We ran PET-OMat-S (machine-learned potential) on Ni8IrCoNb2 (space group #115) (periodic 1/1 multilayer) and found that its volume is 12.2 Å³ per atom.
When Cu2HgSbSe4 (space group #121) is calculated with DFT (PBEsol), the formation energy is -0.13 eV per atom.
Experiment gives AuLiS (Fddd) a volume of 18.69 Å³/atom (153 K, diffraction). We ran HSE06 hybrid DFT on AuLiS (space group #63) and found that its volume is 22.7 Å³ per atom.
We ran DFT (PBEsol) on ZnAuLa2SiGe (space group #187) (periodic 1/1 multilayer) and found that its formation energy is -0.79 eV per atom.
We ran HSE06 hybrid DFT on HgAs2 (space group P63/mmc) (remark: doubtful: it includes the strain energy of another functional's geometry) and found that its formation energy is 0.05 eV per atom.
When GaTi2O (space group #194) is calculated with PBEsol+DMFT, the largest lasting moment of a d shell in the paramagnet is 0.188 μB, the largest instantaneous moment of a d shell is 1.603 μB and the mass enhancement of the quasiparticles is 1.271.
When AlRe4W (space group #216) is calculated with r2SCAN meta-GGA, the volume is 15.7 Å³ per atom.
When Pt2CrV (space group #123) (periodic 1/1 multilayer) is calculated with TM, the formation energy is -0.33 eV per atom.
When SnCa2BaO (space group #123) is calculated with SG4, the volume is 25.5 Å³ per atom.
When SnNiCaGe2 (space group #107) is calculated with DFT (PBEsol), the formation energy is -0.44 eV per atom.
When Al2InNP2 (space group #156) is calculated with revTPSS, the median energy of the optical transitions is 4.672 eV.
We ran MS-B86bl on an ultrathin sheet of Ni3GeTe2 (two monolayers stacked with a 180° twist, tellurium above tellurium) and found that its work function is 4.14 eV.
When NiPdSi (space group P4/nmm) is calculated with HSE06 hybrid DFT, the formation energy is -0.77 eV per atom.
When InAlGa2Se2S2 (space group #156) (periodic 1/1 multilayer) is calculated with HSE06+D3, the density is 4.205 g/cm³, the mean distance to the nearest neighbour is 2.439 Å, the lattice constant a is 3.745 Å, the lattice constant c is 16.37 Å, the mean distance from Al to its 4 nearest neighbours is 2.390 Å and the mean distance from In to its 4 nearest neighbours is 2.519 Å.
We ran DFT (PBEsol) on InScN2 (space group #65) (periodic 1/1 multilayer) (remark: doubtful) and found that its hole mass (harmonic mean over directions) is 1.747 m_e.
When NiFeMn2 (space group #65) is calculated with r2SCAN meta-GGA, the density of states within about 0.4 eV of the Fermi level is 1.253 states/eV per atom, the spin polarisation near the Fermi level is 6.50 % and the largest spin moment on one atom is 2.885 μB.
We ran AM05 on MoVB3 (space group #38) (periodic 1/1 multilayer) and found that its density of states within about 0.4 eV of the Fermi level is 0.400 states/eV per atom.
We ran r2SCAN meta-GGA on RhIrGe2 (space group #26) (periodic 1/1 multilayer) and found that its mean distance from Rh to its 10 nearest neighbours is 2.710 Å.
Experiment gives Sn (I41/amd) a volume of 27.06 Å³/atom (298 K, diffraction). We ran TPSS on hcp Sn (space group P63/mmc) and found that its volume is 26.9 Å³ per atom.
We ran HSE12s on Ni2Sn2Al (space group P-3m1) and found that its calculated band gap is 0.00 eV.
We ran HSE06 hybrid DFT on ScZrLaSi (space group #12) (periodic 2/2 multilayer) and found that its density of states within about 0.4 eV of the Fermi level is 0.879 states/eV per atom.
We ran HSE06 hybrid DFT on PtRhIn4 (space group P4/mmm) (1 + 1 superlattice) and found that its calculated band gap is 0.00 eV.
As measured, PdYbSb (F-43m) has a volume of 22.58 Å³/atom (diffraction). We ran HSE06 hybrid DFT on MgAgAs-type PdYbSb and found that its volume is 24.4 Å³ per atom.
When Sn2Au2Ca (space group #12) is calculated with DFT (PBEsol), the bulk modulus is 72 GPa.